Computed values

Q: What does DFT-LDA give for TiGeO₄ (space group I4₁/a) (remark: without LO-TO splitting)?
A: The top zone-centre optical mode is 805 cm⁻¹.

Task: estimate the r²SCAN result for GaSb (space group Pa3̄) (remark: without LO-TO splitting).
Answer: top zone-centre optical mode 205 cm⁻¹
Measurements on GaSb (F-43m) find a highest zone-centre phonon of 226 cm⁻¹ (by Raman scattering, on a bulk sample).

Task: estimate the SevenNet-0 (machine-learned potential) result for Mo5IrAl2 (space group P-4m2) (remark: without LO-TO splitting).
Answer: top zone-centre optical mode 302 cm⁻¹

Task: estimate the HISS result for FeSi (space group Pm3̄m) ((001) biaxial strain, ε = +3%) (remark: without LO-TO splitting).
Answer: top zone-centre optical mode 303 cm⁻¹
In the lab, unstrained FeSi (cubic, P213) shows a highest zone-centre phonon of 466 cm⁻¹ (single crystal, 20 K, infrared reflectivity with Kramers-Kronig analysis).

Task: estimate the PET-OMat-S (machine-learned potential) result for Cu₂YMg (space group P4/mmm) (remark: without LO-TO splitting).
Answer: top zone-centre optical mode 233 cm⁻¹

Q: What does HSE give for Co₂NiGe₂ (space group P3m1) (remark: without LO-TO splitting)?
A: The top zone-centre optical mode is 364 cm⁻¹.

Task: estimate the HSEsol result for HgAsAlSeTe3 (space group P1) (remark: without LO-TO splitting).
Answer: top zone-centre optical mode 404 cm⁻¹

Task: estimate the HSE06+D3 result for C₂HgN₂S₂ (space group P2₁/c) (remark: without LO-TO splitting).
Answer: top zone-centre optical mode 2282 cm⁻¹
Experimentally, C2HgN2S2 (C2/m) has a highest zone-centre phonon of 2112 cm⁻¹ (Raman spectroscopy).

Q: What does SevenNet-0 (machine-learned potential) give for Cs2YbCl4 (space group I4/mmm) (remark: without LO-TO splitting)?
A: The top zone-centre optical mode is 219 cm⁻¹.

Q: What does HSE give for Y₂CSe (space group P6₃/mmc) (remark: without LO-TO splitting)?
A: The top zone-centre optical mode is 544 cm⁻¹.

Q: What does r²SCAN give for La2AlCd (space group P4/mmm) (remark: without LO-TO splitting)?
A: The top zone-centre optical mode is 204 cm⁻¹.

Q: What does MACE-MPA-0 (machine-learned potential) give for ordered Zn₀.₈Hg₀.₂Te (space group R3m) (constrained to the Cd₄HgTe₅ lattice) (remark: without LO-TO splitting)?
A: The top zone-centre optical mode is 141 cm⁻¹.

Task: estimate the SevenNet-l3i5 (machine-learned potential) result for LuNaAs₂O₆ (space group R3) (remark: without LO-TO splitting).
Answer: top zone-centre optical mode 757 cm⁻¹

Q: What does GGA-PBEsol give for Al₂CuTi (space group Imm2) (constrained to the CoCuAl₂ lattice) (remark: without LO-TO splitting)?
A: The top zone-centre optical mode is 493 cm⁻¹.

Q: What does r²SCAN give for In2GaP2As (space group I-4m2) (+1.5% biaxial strain in the (001) plane) (remark: without LO-TO splitting)?
A: The top zone-centre optical mode is 326 cm⁻¹.

Q: What does GGA-PBEsol give for Ru₂HfP₂ (space group I4/mmm) (remark: without LO-TO splitting)?
A: The top zone-centre optical mode is 558 cm⁻¹.